[WC] PbZnSSe (P3m1, #156): hole mass (harmonic mean over directions) = 0.786 m_e
[AM05] K2TaSbO6 (Fm-3m) (remark: doubtful): hole mass (harmonic mean over directions) = 1.378 m_e
[DFT (PBEsol)] copper cobalt tin sulfide (Fmm2, #42): largest spin moment on one atom = 1.806 μB
[DFT (PBE)] AuAg3In3Ga (Amm2, #38), -3% biaxial strain in the (010) plane: strain normal to the (010) plane = 5.094 %
[GLLB-SC] CuTaS3 (Pnma, #62), -0.75% uniaxial strain along [001]: calculated smallest direct gap = 0.958 eV; vs experiment: CuTaS3 (Pnma): optical gap 1.0 eV (roughly, at an unstated temperature, by diffuse reflectance, on a powder)
[r2SCAN meta-GGA] PbWO5 (Pm, #6), on the lattice of HfWO5: mean distance to the nearest neighbour = 1.905 Å, mean distance from the Pb site to its 6 nearest neighbours = 2.147 Å
[r2SCAN+D3(BJ)] alpha-SnO (P4/nmm): density of states within about 0.2 eV of the Fermi level = 0.025 states/eV per atom
[DFT-LDA] Ga2AlN3 (P3m1), +1.6% uniaxial strain along [0001]: calculated band gap = 2.3 eV; vs experiment: Ga2AlN3 (alloy, P63mc): band gap 4.09 eV (film, photoluminescence peak)
[DFT (PBEsol)] CsKCl2 (R-3m, #166) (remark: without LO-TO splitting): highest zone-center phonon frequency = 142 cm-1
[DFT (PBEsol)] hafnium germanate (P-4m2, #115) (remark: doubtful): hole mass (harmonic mean over directions) = 1.532 m_e
[r2SCAN meta-GGA] KSnPBr2 (P-6m2, #187): lowest optical phonon at the zone centre (negative if imaginary) = -214.1 cm⁻¹
[MACE-MPA-0 (machine-learned potential)] LiAgCSe3 (Cc, #9): bulk modulus = 25 GPa
[DFT-LDA] BaSrZr2O6 (Cmmm, #65) (remark: doubtful: it includes the strain energy of another functional's geometry): energy relative to the Fm-3m structure = -8.21 meV/atom
[DFT (PBEsol)] GaAl3N4 (Pm, #6), +1% biaxial strain in the (010) plane: longest distance from N to its first shell of neighbours = 1.970 Å, strain normal to the (010) plane = -0.600 %
[DFT (PBE)] Cu (Fm-3m): elastic constant C44 = 76.74 GPa, Poisson's ratio (Hill average) = 0.340, longitudinal speed of sound in a polycrystal = 4.829 km/s, transverse speed of sound in a polycrystal = 2.379 km/s, elastic Debye temperature = 346.6 K; vs experiment: C44 75.4 GPa (at room temperature, by averaging published measurements, on single crystals), Poisson's ratio 0.33 (polycrystal, cast), longitudinal speed of sound 4760 m/s (298 K, annealed), transverse speed of sound 2325 m/s (298 K, annealed), Debye temperature 343 K (fcc)
[r2SCAN+rVV10] Ge3SiC (R3m, #160) (remark: doubtful: it includes the strain energy of another functional's geometry): formation energy = 0.5 eV/atom
[DFT (PBE)] yttrium tantalate (P-4m2, #115), at 3 GPa (remark: doubtful): mean electron effective mass = 0.67 m_e
[DFT (PBEsol)] post-perovskite sodium nickel fluoride: density = 4.163 g/cm³, mean distance to the nearest neighbour = 2.057 Å, lattice constant a = 3.022 Å, lattice constant b = 10.00 Å, lattice constant c = 7.319 Å, mean distance from the Ni site to its 6 nearest neighbours = 2.007 Å; vs experiment: a = 3.029, b = 10.053, c = 7.394 Å (293 K, diffraction, on the paper's own axes)
[DFT (PBEsol)] Bi2VAsO8 (I-4): calculated band gap = 2.3 eV
[DFT (PBEsol)] Pt3Ni5Ge3Si5 (Pm, #6), +0.5% biaxial strain in the (001) plane: volume = 14 Å³/atom
[r2SCAN meta-GGA] molybdenum diselenide, two-dimensional (2D) nanosheet, -2% biaxial strain in its plane: lowest optical phonon at the zone centre (negative if imaginary) = 169.8 cm⁻¹
[GLLB-SC] Y2SiGeO7 (Cm, #8): calculated band gap = 8.0 eV
[DFT-LDA] ferroelectric LiNbO3 (R3c): calculated smallest direct gap = 3.476 eV; vs experiment: smallest direct gap 4.12 eV (optical absorption)
[optB88-vdW] gallium(II) sulfide (Fm-3m, #225), on the lattice of GaSe: density of states within about 0.2 eV of the Fermi level = 0.549 states/eV per atom
[DFT (PBE)] zirconium cobalt hydride (Cmcm, #63), no spin (remark: doubtful: it includes the strain energy of another functional's geometry): energy relative to the ferromagnetic start = 8.25 meV per Co atom
[DFT (PBEsol)] HfMoSi (Pnma), +4.5% biaxial strain in the (001) plane: energy relative to the unstrained cell = 70.49 meV/atom, mean in-plane stress, positive in tension = 14.49 GPa
[DFT-LDA] MgCdNF (P3m1, #156), at 1.5 GPa: volume = 15 Å³/atom
[DFT (PBE)] YSc2N3 (P-3m1, #164), -2.4% biaxial strain in the (0001) plane (remark: without LO-TO splitting): highest zone-center phonon frequency = 631 cm-1
[r2SCAN meta-GGA] triiron aluminide (Fm-3m, #225) (remark: doubtful): lowest optical phonon at the zone centre (negative if imaginary) = 182.9 cm⁻¹
[PET-OMat-S (machine-learned potential)] Ge2Si (C2/m, #12), at 2 GPa (remark: without LO-TO splitting): highest zone-center phonon frequency = 466 cm-1
[CHGNet 0.3.0 (machine-learned potential)] Mn2FeNi (P2/m, #10), +0.8% biaxial strain in the (001) plane: energy relative to the unstrained cell = 1.341 meV/atom, mean in-plane stress, positive in tension = 2.528 GPa
[PET-MAD-S 1.6 (machine-learned potential)] Rb2PbCdI6 (P4/mmm, #123): lowest optical phonon at the zone centre (negative if imaginary) = -36.03 cm⁻¹